Within CHGNet 0.3.0 (machine-learned potential), chalcopyrite MgSiN₂ (under biaxial strain of -3.6% in the (001) plane, other dimensions fixed) (remark: without LO-TO splitting) is found to have a highest zone-center phonon of 818 cm⁻¹. Measurements on unstrained MgSiN2 (wurtzite-derived orthorhombic, Pna21) find a highest zone-centre phonon of 1026 cm⁻¹ (powder, Raman).

RuNbO₄ in Cmmm (strained +1.5% in shear between [001] and [010]) was studied in DFT (r2SCAN), where its density of states within about 0.2 eV of the Fermi level equals 0.363 states/eV per atom, its spin polarisation near the Fermi level equals -68.46 % and its largest spin moment on one atom equals 0.988 μB.

Within DFT (r2SCAN), wurtzite AlSb is found to have a volume of 29.6 Å³ per atom. Experimentally, AlSb (F-43m) has a volume of 28.86 Å³/atom (diffraction).

Within DFT (r2SCAN), L12 TaIr₃ is found to have a density of states within about 0.2 eV of the Fermi level of 0.315 states/eV per atom and a mean Fermi velocity of 6.536 10⁵ m/s.

Sc₂Ge₂Te₅ in P-3m1 (+2.4% equibiaxial strain in (0001)) was studied in rev-vdW-DF2, where its strain normal to the (0001) plane equals -1.734 %.

Ge2SeSO6 in Pm was studied in DFT (PBEsol) (remark: doubtful), where its hole mass (harmonic mean over directions) equals 1.709 m_e.

Within DFT (r2SCAN), ordered Ge₀.₇₅Si₀.₂₅ in P-6m2 (-3% uniaxial strain parallel to [0001]) is found to have a lattice constant a of 3.974 Å, a lattice constant c of 12.59 Å, a density of 4.744 g/cm³, a mean distance to the nearest neighbour of 2.382 Å, a shortest distance from Si to its first shell of neighbours of 2.350 Å and a longest distance from Si to its first shell of neighbours of 2.407 Å.

Within DFT (PBEsol), BaSr₂Sn₃O₉ in P4/mmm (+3% equibiaxial strain in (001)) is found to have a theoretical smallest direct gap of 1.319 eV.

Within DFT-LDA, ordered Ga₀.₅In₁.₅O₃ in Cm is found to have an electron effective mass of 0.15 electron masses.

Within hybrid DFT (HSE06), Zr4HfO10 in Immm (at 6 GPa) is found to have a theoretical band gap of 5.09 eV.

Y₂Sc₂AlN₅ in Cm (uniaxially strained by -3.6% along [100], zero transverse strain) was studied in DFT (PBEsol) (remark: doubtful: the gap is so narrow that the bands may be inverted), where its hole mass (harmonic mean over directions) equals 0.472 m_e.

SnSi7C8 in R3m was studied in rSCAN, where its theoretical smallest direct gap equals 2.633 eV.

Within GFN1-xTB (tight binding), B₄NP₂As in Amm2 (remark: doubtful: the cell is unstable against strain in DFT) is found to have a bulk modulus of 193 GPa.

LaAg in Pm-3m was studied in DFT (r2SCAN), where its elastic constant C44 equals 22.47 GPa, its Poisson's ratio (Hill average) equals 0.361, its longitudinal speed of sound in a polycrystal equals 3.241 km/s, its transverse speed of sound in a polycrystal equals 1.512 km/s and its elastic Debye temperature equals 167.5 K. As measured, it has a C44 of 20.9 GPa (270 K, elastic constant measurement) and a Debye temperature of 125 K (cubic, calorimetric).

Within DFT (PBEsol), InAs in Pa-3 is found to have a Vickers hardness (empirical estimate) of 4.014 GPa, a longitudinal speed of sound in a polycrystal of 3.836 km/s, a transverse speed of sound in a polycrystal of 2.079 km/s and an elastic Debye temperature of 234.3 K. As measured, InAs (F-43m) has a Knoop hardness of 381 kgf/mm², or 3.74 GPa (300 K), a longitudinal speed of sound of 4.2 km/s and a transverse speed of sound of 2.35 km/s. As measured, InAs (sphalerite, F-43m) has a Debye temperature of 249 K.

TaNb₂VO₁₀ in Pm was studied in PBE+U, where its electron effective mass equals 1.80 electron masses.